| Formula | Symmetry | Case | measured | Functional | Result |
|---|---|---|---|---|---|
| potassium lutetium sulfide (KLuS<sub>2</sub>) | C2/m | substitutional Hf on the Lu site (Hf<sub>Lu</sub>), under -1.5% of biaxial strain in the (10-10) plane, 11.1% Hf | - | PBEsol | lattice parameter a 6.762 angstrom; unit-cell parameter b 3.850 angstrom; unit-cell edge length c 7.465 angstrom; doped-site bond distance d<sub>avg</sub>, averaged over the 6 nearest neighbours 2.580 angstrom; volume change per atom -0.992 % |
| TaMoSe<sub>4</sub> | P-6m2 | - | - | PBE+D3(BJ) | lattice parameter a 3.352 angstrom; unit-cell edge length c 12.66 angstrom |
| CsKHI | P4mm | substitutional Se on the I site (Se<sub>I</sub>), 1 in 8 | - | LDA | lattice parameter a 4.527 angstrom; unit-cell edge length c 7.411 angstrom; doped-site bond distance d<sub>avg</sub>, averaged over the 6 nearest neighbours 3.217 angstrom; volume change per atom -2.187 % |
| magnesium monoxide (MgO) | I4/mmm | substitutional P on the O site (P<sub>O</sub>), under +0.8% of biaxial strain in the (001) plane, 1 in 27 | - | PBE | lattice parameter a 3.032 angstrom; unit-cell edge length c 4.329 angstrom; doped-site bond distance d<sub>avg</sub>, averaged over the 6 nearest neighbours 2.335 angstrom; volume change per atom 2.309 % |
| PtPdGeSi | P2<sub>1</sub>/m | - | - | PBEsol | lattice parameter a 5.617 angstrom; unit-cell parameter b 3.607 angstrom; unit-cell edge length c 6.080 angstrom; ρ 10.84 g/cm^3; average distance from each atom to its closest neighbor 2.446 angstrom; β (conventional cell) 90.01 ° |
| SnGeSi | P3m1 | Sb substituting for Sn (next to 4 Si), 1 in 8 | - | r2SCAN | lattice parameter a 4.180 angstrom; unit-cell edge length c 10.24 angstrom; doped-site bond distance d<sub>avg</sub>, averaged over the 4 nearest neighbours 2.629 angstrom; volume change per atom 0.383 % |
| Cd<sub>3</sub>HgZn<sub>2</sub>S<sub>6</sub> | Cm | substitutional Mg on the Cd site (Mg<sub>Cd</sub>) (site 2 of 3), 1 in 9 | - | r2SCAN | lattice parameter a 14.97 angstrom; unit-cell parameter b 4.018 angstrom; unit-cell edge length c 9.658 angstrom; doped-site bond distance d<sub>avg</sub>, averaged over the 4 nearest neighbours 2.432 angstrom; volume change per atom -0.679 % |
| ordered Sc<sub>0.6</sub>Al<sub>0.4</sub>N | R-3m | substitutional Mg on the Al site (Mg<sub>Al</sub>), 16.7% Mg | - | PBE | lattice parameter a 3.100 angstrom; unit-cell edge length c 37.69 angstrom; doped-site bond distance d<sub>avg</sub>, averaged over the 6 nearest neighbours 2.219 angstrom; volume change per atom 1.376 % |
| Ga2TeS | - | sheet | - | LDA | lattice parameter a 3.789 angstrom; average distance from each atom to its closest neighbor 2.444 angstrom; out-of-plane distance between the outermost atoms 4.748 angstrom; Te–neighbour distance averaged over the 3 closest atoms 2.579 angstrom |
| gold (Au) | Fm-3m | substitutional Co dopant (Co<sub>Au</sub>), 12.5% Co | - | PBEsol | lattice parameter a 4.031 angstrom; doped-site bond distance d<sub>avg</sub>, averaged over the 12 nearest neighbours 2.850 angstrom; volume change per atom -3.680 % |
| CrB-type calcium monosilicide | - | - | a = 4.59, b = 10.795, c = 3.91 Å (diffraction, on the paper's own axes), density 2.39 g/cm³ | PBEsol | lattice parameter a 4.479 angstrom; unit-cell parameter b 10.68 angstrom; unit-cell edge length c 3.869 angstrom; ρ 2.447 g/cm^3; average distance from each atom to its closest neighbor 2.744 angstrom; closest atom–atom distance 2.434 angstrom |
| ReSSe | P-3m1 | - | - | PBE+D3(BJ) | lattice parameter a 3.156 angstrom; unit-cell edge length c 12.46 angstrom; ρ 9.181 g/cm^3; average distance from each atom to its closest neighbor 2.434 angstrom; avg. interlayer spacing 6.232 angstrom |